Computed values

compound, symmetry, case, method, remark, result, experiment
Tl2NaInF6, "I4/m, tetragonal", -, HSE06, -, theoretical smallest direct gap 5.524 eV; hole mass (harmonic mean over directions) 2.169 m_e, -
Mo3N2, R-3c, -, HSE06, -, density of states within about 0.2 eV of the Fermi level 0.436 states/eV per atom, -
MgCu2SiS2Se2, "Fmm2, orthorhombic", -, PBEsol, doubtful, mean electronic relative permittivity 7.629; long-wavelength refractive index (mean over directions) 2.762, -
TiZrPbSe6, R3, -, vdW-DF3-opt2, -, density of states within about 0.2 eV of the Fermi level 0.755 states/eV per atom, -
Sn2S3Se, Ima2, "-3% biaxial strain in the (001) plane, other dimensions held", PBEsol, -, "energy relative to the unstrained cell 14.00 meV/atom; mean in-plane stress, positive in tension -3.340 GPa", -
Hf2CoZnGe2, "P3m1, trigonal", -, r²SCAN, -, "density of states within about 0.2 eV of the Fermi level 0.535 states/eV per atom; Drude plasma energy (mean over directions) 2.692 eV; Drude plasma energy (in the basal plane) 2.926 eV; Drude plasma energy (along c) 2.148 eV; resistivity times mean free path, ρλ (mean over directions) 19.57 10⁻¹⁶ Ω m²; resistivity times mean free path, ρλ (in the basal plane) 16.85 10⁻¹⁶ Ω m²", -
CsTl2InBr4, "P2/m, monoclinic", -, PBEsol, -, elastic Debye temperature 110.2 K, -
ZrF2, R3m, -, DD-PBE0, -, theoretical band gap 2.44 eV, -
ZnCd3O4, Pm-3m, -, HSEsol, -, theoretical band gap 0.76 eV, "ZnCd3O4 (alloy, Fm-3m): optical gap = 2.8 eV"
ScIn2YN4, R3m, -, mBEEF, -, hole mass (harmonic mean over directions) 0.442 m_e, -
Ca3AsIBr2, "P4/mmm, tetragonal", -, rMS-RPBEl, -, volume 33.3 Å³ per atom, -
Sn4SSe2Te, R3m, -, PET-OMAD-S (machine-learned potential), -, volume 26.7 Å³ per atom, -
Ca3S2Te, "P-3m1, trigonal", -0.75% (0001) biaxial strain, r²SCAN, without LO-TO splitting, highest zone-center phonon frequency 299 cm⁻¹, -
Ge2Se, P21/m, -, rVV10, -, lattice constant a 4.174 Å; lattice constant b 3.874 Å; lattice constant c 9.831 Å; density 4.793 g/cm³; mean distance to the nearest neighbour 2.467 Å; mean distance from Ge to its 4 nearest neighbours 2.498 Å, -
Tl2ZnGeS4, I-42m, -, SCAN+rVV10, -, volume 23.3 Å³ per atom, -
CaNiZn4, P-6m2, -, r2SCAN+rVV10, -, density of states within about 0.2 eV of the Fermi level 0.449 states/eV per atom, -
Lu4HfZrN6, "C2/m, monoclinic", -, optB88-vdW, doubtful: it includes the strain energy of another functional's geometry, formation energy -2.15 eV per atom, -
WCoPt, Imm2, +1% uniaxial strain along [010], HSE06, -, volume 13.5 Å³ per atom, -
WInO4, "P2_1/c, monoclinic", -, SevenNet-0 (machine-learned potential), -, volume 12.7 Å³ per atom, -
MgBeZn2O4, I-42m, -, r2SCAN+rVV10, -, volume 10.3 Å³ per atom, -
CaV2PdO8, "P-3, trigonal", -, r²SCAN, -, density 3.907 g/cm³; mean distance to the nearest neighbour 1.785 Å; lattice constant a 5.321 Å; lattice constant c 6.523 Å; mean distance from the Ca site to its 12 nearest neighbours 2.792 Å, -
PtPdS4, "P2_1/c, monoclinic", -, TM, -, theoretical band gap 0.38 eV, -
HfZr2C3, P3m1, "+1.6% biaxial strain in the (0001) plane, other dimensions held", mTASK, -, theoretical band gap 1.09 eV, -
cubic GaN, -, [110]–[001] shear strain: +3%, GLLB-SC, -, theoretical smallest direct gap 2.845 eV, "unstrained GaN (zincblende, F-43m): band gap = 3.3 eV (low temperature)"